| Compound | Symmetry | Case | Method | Remark | Result | measured |
|---|---|---|---|---|---|---|
| intermetallic TaPt6Pb | Amm2 | -1% biaxial strain parallel to (100) | PET-MAD-S 1.6 (machine-learned potential) | - | volume 16.4 Å3/atom | - |
| Mn3Pb3Se5Te | P3m1 | - | r²SCAN | - | calculated band gap 0.68 eV | - |
| intermetallic MnNi2Ga | P4/mmm | - | MACE-MPA-0 (machine-learned potential) | - | E_form -0.28 eV atom⁻¹ | MnNi2Ga (Fm-3m): formation enthalpy -0.3089 eV/atom (298 K, direct reaction calorimetry) |
| intermetallic Pt7Cu | Fm-3m | - | rSCAN | - | D(E) averaged from about 0.2 eV below to about 0.2 eV above EF 1.194 states/eV per atom | - |
| LiZn2GaO4 (lithium zinc gallium oxide) | I-42m | - | RPA@r2SCAN | doubtful: it includes the strain energy of another functional's geometry | E_form -1.99 eV atom⁻¹ | - |
| Ni5PdIn2 | I4/mmm | - | SevenNet-l3i5 (machine-learned potential) | - | G_VRH 51.91 GPa; Hill Young's modulus EH 138.4 GPa; single-crystal elastic constant C11 222.9 GPa; single-crystal elastic constant C12 84.33 GPa; single-crystal elastic constant C13 115.3 GPa; single-crystal elastic constant C33 173.6 GPa | - |
| intermetallic Co7Sn | Fm-3m | in the Pd7Sn lattice | WC | - | D(E) averaged from about 0.2 eV below to about 0.2 eV above EF 1.843 states/eV per atom; spin polarisation near the Fermi level -75.91 %; max. atomic spin moment ms 1.998 Bohr magnetons | - |
| FePTe4 | C2/m | - | r2SCAN+rVV10 | - | mean Te-site bond distance (CN = 3) 2.621 Å | - |
| TiSnPtSe6 (titanium tin platinum selenide) | P3m1 | - | vdW-DF3-opt1 | - | calculated band gap 0.00 eV | - |
| intermetallic Mo3Al4 | I4/mmm | - | PET-OMAD-S (machine-learned potential) | - | volume 15.0 Å3/atom | - |
| double perovskite BYNO | - | uniaxially strained by -0.5% along [111] | DFT-LDA | doubtful | hole effective mass (harmonic mean over directions) 1.372 m0 | - |
| Al6MoO12 (aluminum molybdenum oxide) | R-3 | - | r2SCAN+D3(BJ) | - | E_form -2.94 eV atom⁻¹ | - |
| intermetallic LaPdSn2 | Cmcm | - | GGA-PBEsol | - | D(E) averaged from about 0.2 eV below to about 0.2 eV above EF 0.459 states/eV per atom | - |
| Cr8Ru | I4/mmm | - | MACE-MPA-0 (machine-learned potential) | - | volume 12.0 Å3/atom | - |
| Ba2MnZn2As2O2 | I4/mmm | ↑↓↑↓ spin stacking of (110) planes | r²SCAN | - | D(E) averaged from about 0.4 eV below to about 0.4 eV above EF 0.118 states/eV per atom; max. atomic spin moment ms 4.316 Bohr magnetons | - |
| LaCrCl2F4 | I4/mmm | (001) biaxial strain, ε∥ = +2%, ε⊥ = 0 | PBEsol+DMFT | - | calculated band gap 3.12 eV | - |